DFT results

Zr₁₁VO₂₄ [Pmm2, orthorhombic] by DFT (PBE) → longest distance from O to its first shell of neighbours 2.648 Å
tin diselenide (SnSe₂) [Pa3̄, cubic] by PBE+D3(BJ) → density 6.130 g/cm³, mean distance to the nearest neighbour 2.744 Å, lattice constant a 6.692 Å, shortest distance from Sn to another atom 2.744 Å; vs experiment: SnSe2 (trigonal, P-3m1): density = 6.01 g/cm³
Sc₂AlN₃ [Immm, orthorhombic], biaxially strained by -0.5% in the (001) plane by DFT (PBEsol) → hole mass (harmonic mean over directions) 0.390 m_e, energy relative to the unstrained cell 0.814 meV/atom, mean in-plane stress, positive in tension -2.580 GPa
wurtzite aluminum antimonide [P6₃mc, hexagonal], biaxially strained by +2.25% in the (0001) plane by CHGNet 0.3.0+D3(BJ) (machine-learned potential) → volume 29 Å³/atom; vs experiment: unstrained AlSb (F-43m): volume = 28.86 Å³/atom (diffraction)
FeNiBi2O8 [Imm2] by r2SCAN meta-GGA → largest spin moment on one atom 3.870 μB
magnesium silver antimonide (MgAgSb) [F4̄3m, cubic], biaxially strained by +2.4% in the (001) plane by MACE-MPA-0 (machine-learned potential) → volume 24 Å³/atom; vs experiment: unstrained MgAgSb (I-4c2): volume = 22.27 Å³/atom (diffraction)
wurtzite-stannite silver zinc tin sulfide by r2SCAN meta-GGA → energy of formation -0.5 eV/atom
4H-silver by DFT (PBEsol) → lowest optical phonon at the zone centre (negative if imaginary) 52.90 cm⁻¹
Hf3NbO8 [Amm2] by DFT-LDA (remark: doubtful: it includes the strain energy of another functional's geometry) → energy of formation -3.6 eV/atom
Sn₃SSeTe [I4mm, tetragonal], in the unit cell of Ge₃SSeTe by DFT (PBE) → calculated band gap 0.0 eV
barium monogermanide (BaGe) [Cmcm, orthorhombic], under uniaxial strain of +2% in the [001] direction, other dimensions fixed by DFT (PBE) (remark: doubtful) → mean Fermi velocity 3.218 10⁵ m/s
wurtzite AlN [P63mc], +3.6% biaxial strain in the (0001) plane, other dimensions held by r2SCAN meta-GGA → static permittivity 9; vs experiment: unstrained AlN (wurtzite, P63mc): static permittivity = 9 (at 1 MHz)
antifluorite magnesium germanide [Fm3̄m, cubic] by vdW-DF-cx → lowest optical phonon at the zone centre (negative if imaginary) 213.2 cm⁻¹
Li₄SbNi₃O₈ [R3̄m, rhombohedral] by r2SCAN meta-GGA → net moment 0.3 μB/atom
LaFe₂BiO₆ [R32, rhombohedral] by DFT (PBEsol) → density 8.239 g/cm³, mean distance to the nearest neighbour 2.031 Å, lattice constant a 5.461 Å, lattice constant c 13.01 Å, mean distance from the Fe site to its 6 nearest neighbours 1.942 Å
ordered In₀.₂Ga₀.₄Al₀.₄N [R3m, rhombohedral] by mBJ → hole mass (harmonic mean over directions) 0.840 m_e